Calculated properties

In experiments on TiNBr (Pmmn), the volume is 18.26 Å³/atom (diffraction). At the rev-vdW-DF2 level, α-titanium nitride bromide shows a cell volume per atom of 18.4 Å^3/atom.

According to DFT (r2SCAN), zinc-blende MgSe in F-43m (+2.25% biaxial strain in the (111) plane, other dimensions held) has a strain energy per atom of 9.262 meV per atom and a mean in-plane normal stress in the tension-positive convention of 2.442 GPa.

According to rSCAN, MoSi5C6 in P3m1 has a theoretical E_gap of 0.00 eV.

When BaSi2 (Pnma) is measured, the smallest direct gap is 1.39 eV (film, 500 nm, 295 K, direct absorption edge from photocurrent spectrum). At the hybrid DFT (HSE06) level, BaSi2 in P4332 (+1.5% uniaxial strain along [001]) shows a theoretical direct band gap of 0.362 eV, a strain energy per atom of 1.274 meV per atom and a uniaxial stress σ (positive in tension) of 1.069 GPa.

At the PET-MAD-S 1.6 (machine-learned potential) level, B2AsSb in R3m (ε_[1-100] = -3%, uniaxial) shows a strain energy per atom of 11.29 meV per atom and a uniaxial stress σ (positive in tension) of -7.478 GPa.

In the lab, unstrained Ge2N2O (Cmc21) shows a volume of 13.68 Å³/atom (diffraction). At the BEEF-vdW level, Ge2N2O in Cmc2_1 (ε_[010] = -1%, uniaxial) shows a cell volume per atom of 14.1 Å^3/atom.

According to DFT (PBEsol), Mo3Rh in Immm (remark: without LO-TO splitting) has an ω_max(Γ) of 243 1/cm.

According to PET-OMat-S (machine-learned potential), TiW4 in R-3m has an E_form of -0.09 eV atom⁻¹.

At the hybrid DFT (HSE06) level, stannite-type CZGeS (remark: without LO-TO splitting) shows an ω_max(Γ) of 387 1/cm.

According to DFT (r2SCAN), Ce2N2Se in P-3m1 (-2% equibiaxial strain in (0001)) has a min. optical phonon freq. at Γ (imag. as negative) of 118.5 1/cm.

According to PET-MAD-S 1.6+D3(BJ) (machine-learned potential), BiRhI6 in C2 has a min. optical phonon freq. at Γ (imag. as negative) of 23.95 1/cm.

According to PET-OMAD-S (machine-learned potential), SnSi2 in C2/m has a G_VRH of 32.53 GPa, a Young's modulus (Voigt–Reuss–Hill average) of 83.85 GPa, a ν_VRH of 0.289, an empirically predicted hardness HV of 4.911 GPa, a longitudinal acoustic velocity (polycrystalline average) of 5.235 km s⁻¹ and an aggregate shear-wave velocity VS of 2.852 km s⁻¹.

At the optB88-vdW level, W2Ru3Al in P4/mmm shows a DOS within ~0.2 eV of EF of 0.836 states/eV per atom.

At the DFT (PBEsol) level, TaAu in P4/mmm shows a resistivity ρ at 300 K of 12.6 μΩ·cm.

At the MACE-MPA-0+D3(BJ) (machine-learned potential) level, NaFeO6Br in P312 (fixed NaFeO6I cell) (remark: without LO-TO splitting) shows an ω_max(Γ) of 598 1/cm.

According to DFT (r2SCAN), MgBeZnSe3 in P3m1 (+2.4% shear strain between [1-100] and [0001]) (remark: without LO-TO splitting) has an ω_max(Γ) of 517 1/cm.